First-principles data

| crystal | symmetry | experimental value | method | remark | result |
|---|---|---|---|---|---|
| double perovskite Sr2ScNbO6 | P21/c, #14 | - | the RPA on formation and cohesion (on PBEsol's orbitals) | - | energy of formation from the elements within the RPA -3.35 eV per atom |
| monoclinic Y2O3 | C2/m | Y2O3 (Ia-3): cohesive energy 7.257 eV per atom (heats of formation); Y2O3 (cubic, Ia-3): formation enthalpy -1905 kJ/mol (thermochemical tables) | the RPA on formation and cohesion (on PBEsol's orbitals) | - | energy of formation from the elements within the RPA -3.84 eV per atom; atomisation energy per atom within the random phase approximation (RPA) 6.90 eV per atom |
| Heusler Ni2NbGa | Fm-3m | - | the RPA on formation and cohesion (on PBEsol's orbitals) | - | energy of formation from the elements within the RPA -0.35 eV per atom |
| FeB-type YCu | - | YCu (Pm-3m): formation enthalpy -39 kJ/mol | the RPA on formation and cohesion (on PBEsol's orbitals) | - | energy of formation from the elements within the RPA -0.28 eV per atom; atomisation energy per atom within the random phase approximation (RPA) 3.90 eV per atom |
| MgNb2N4 | Cc | - | the RPA on formation and cohesion (on PBEsol's orbitals) | - | energy of formation from the elements within the RPA -0.92 eV per atom |
| molybdenum boride (MoB3) | R-3m, #166 | - | the RPA on formation and cohesion (on PBEsol's orbitals) | - | energy of formation from the elements within the RPA -0.31 eV per atom; atomisation energy per atom within the random phase approximation (RPA) 6.03 eV per atom |
| ZrSeS | P3m1 | - | the RPA on formation and cohesion (on PBEsol's orbitals) | from hcp Zr | energy of formation from the elements within the RPA -1.61 eV per atom |
| B2 ZrRu | Pm-3m, #221 | formation enthalpy -150 kJ/mol (calorimetry) | the RPA on formation and cohesion (on PBE's orbitals) | - | energy of formation from the elements within the RPA -0.67 eV per atom; atomisation energy per atom within the random phase approximation (RPA) 6.87 eV per atom |